{"compound": "Ti2RhPdGa2", "space_group": "P-6m2", "method": "vdW-DF3-opt1", "volume per atom [A^3/atom]": 14.5}
{"compound": "Ag2 Cu2 Sb1 Sn1", "space_group": "P4mm, no. 99", "method": "HSE", "volume per atom [A^3/atom]": 18.5}
{"compound": "As1 In6 N2 P2 Sb1", "space_group": "P1, no. 1", "method": "HSE12s", "volume per atom [A^3/atom]": 23.2}
{"compound": "Ti2TaSi2", "space_group": "P4/mbm", "method": "GGA-PBEsol", "volume per atom [A^3/atom]": 14.9}
{"compound": "RuBr3 (ruthenium tribromide)", "space_group": "C2/m, no. 12", "method": "rVV10", "volume per atom [A^3/atom]": 26.4, "experiment": "RuBr3 (P63/mcm): volume 26.69 Å³/atom (293 K, diffraction)"}
{"compound": "Mo3 Ni1", "space_group": "Pm-3n, no. 223", "method": "PET-OMat-S (machine-learned potential)", "volume per atom [A^3/atom]": 14.5}
{"compound": "Ni6 Rh3 Sc1 Y2", "space_group": "C2/m, no. 12", "method": "r2SCAN+rVV10", "volume per atom [A^3/atom]": 14.2}
{"compound": "Ag1 Se4 Sr2 Y1", "space_group": "P2/m, no. 10", "method": "vdW-DF-cx", "volume per atom [A^3/atom]": 26.8}
{"compound": "2H-niobium(IV) sulfide", "system": "-1.2% isotropic strain within the (0001) plane", "method": "r2SCAN+rVV10", "volume per atom [A^3/atom]": 19.1}
{"compound": "AlB3N4", "space_group": "P-4m2", "system": "+1.5% uniaxial strain along [110]", "method": "r²SCAN", "volume per atom [A^3/atom]": 7.0}
{"compound": "rock-salt indium mononitride", "space_group": "Fm-3m, no. 225", "method": "PBEsol+D3", "volume per atom [A^3/atom]": 12.3, "experiment": "InN (P63mc): volume 15.39 Å³/atom (diffraction)"}
{"compound": "Pb3O4", "space_group": "Pbam", "method": "r2SCAN+rVV10", "volume per atom [A^3/atom]": 16.5, "experiment": "Pb3O4 (P42/mbc): volume 18.20 Å³/atom (293 K, diffraction)"}
{"compound": "Al1 Mn1 Pb1", "space_group": "I4mm, no. 107", "method": "GGA-PBEsol", "volume per atom [A^3/atom]": 18.9}
{"compound": "Hf5 Pt3", "space_group": "P-4m2, no. 115", "method": "HSE", "volume per atom [A^3/atom]": 18.7}
{"compound": "Au1 Ba1 P3 Si2", "space_group": "P2_1/m, no. 11", "method": "HSE", "volume per atom [A^3/atom]": 23.5}
{"compound": "Ca2 Lu1 O6 W1", "space_group": "C2/m, no. 12", "method": "HISS", "volume per atom [A^3/atom]": 12.7}
{"compound": "Fe1 Na1 S3", "space_group": "R-3, no. 148", "system": "-1% isotropic strain within the (0001) plane", "method": "r²SCAN", "volume per atom [A^3/atom]": 18.9}
{"compound": "HfSn3SSe7", "space_group": "P3m1", "system": "-1.2% biaxial strain in the (0001) plane", "method": "HSE06+D3(BJ)", "volume per atom [A^3/atom]": 23.7}
{"compound": "Ga4 N6 Sc1 Y1", "space_group": "P3m1, no. 156", "method": "GGA-PBEsol", "volume per atom [A^3/atom]": 12.8}
{"compound": "Pb2 S1 Se2 Sn1", "space_group": "P-3m1, no. 164", "method": "HISS", "volume per atom [A^3/atom]": 27.5}
{"compound": "Cu4Zr2Se3S3", "space_group": "Cm", "system": "-4.5% biaxial strain in the (001) plane", "method": "r²SCAN", "volume per atom [A^3/atom]": 19.1}
{"compound": "Ba5N2S2", "space_group": "C2/m", "method": "HSE", "volume per atom [A^3/atom]": 29.9}
{"compound": "ordered Cd0.25Zn0.75O", "space_group": "Pmm2, no. 25", "method": "r²SCAN", "volume per atom [A^3/atom]": 12.8}
{"compound": "ZrSc7Sb4", "space_group": "I-42m", "method": "GGA-PBEsol", "volume per atom [A^3/atom]": 22.4}